1. LaPd2As2 [I4/mmm, tetragonal]: vdW-DF-cx sound velocity, longitudinal 4.46 km s⁻¹, shear wave velocity 2.19 km s⁻¹, Debye characteristic temperature 273 K [measured: Debye temperature = 261 K (ThCr2Si2 type, collapsed tetragonal, calorimetric)]
2. VOCl [Pmmn]: r²SCAN+D3 E_form -2.2 eV per atom [measured: formation enthalpy = -600 kJ/mol (298.15 K)]
3. NdN [Fm-3m]: revPBE E_form -1.2 eV per atom [measured: formation enthalpy = -327 kJ/mol (rock salt)]
4. orthorhombic tin(II) selenide [Pnma, orthorhombic]: r²SCAN+D3 bulk modulus B 27 GPa [measured: bulk modulus = 39.8 GPa (GeS-type orthorhombic (Phase I), powder, 300 K, EOS fit to synchrotron XRD P-V data)]
5. Ba2InSbSe5 [Cmc21]: r²SCAN0 lattice constant a 4.295 Å, unit-cell edge length b 19.170 Å, c-axis length 13.259 Å [measured: a = 4.305, b = 18.968, c = 13.034 Å (153 K, diffraction, on the paper's own axes)]
6. B2 thallous chloride: PBE+D3 (remark: D3 may have made this false) E_form -1.1 eV per atom [measured: formation enthalpy = -204.1 kJ/mol, or -1.058 eV/atom (298 K)]
7. green phase Gd-211: r²SCAN+D3 mean atomic volume 14 Å3/atom [measured: volume = 14.16 Å³/atom (diffraction)]
8. hemimorphite (Zn4Si2O7(OH)2·H2O): AM05 mean atomic volume 12 Å3/atom [measured: volume = 11.46 Å³/atom (70 K, diffraction)]
9. galena (lead sulphide) [Fm-3m, cubic]: r²SCAN+D4 static dielectric constant κ 257 [measured: static permittivity = 172 (300 K)]
10. covellite cupric sulfide: r²SCAN+D3 (remark: without LO-TO splitting) top zone-centre optical mode 461 cm-1 [measured: CuS (P63/mmc): highest zone-centre phonon = 475 cm⁻¹ (film, Raman spectroscopy)]
11. Zr5Sn3 [P6_3/mcm, hexagonal]: r²SCAN0 mean atomic volume 22 Å3/atom
12. cobalt monoboride [Pnma, orthorhombic]: rVV10 mean atomic volume 8 Å3/atom [measured: volume = 7.86 Å³/atom (diffraction)]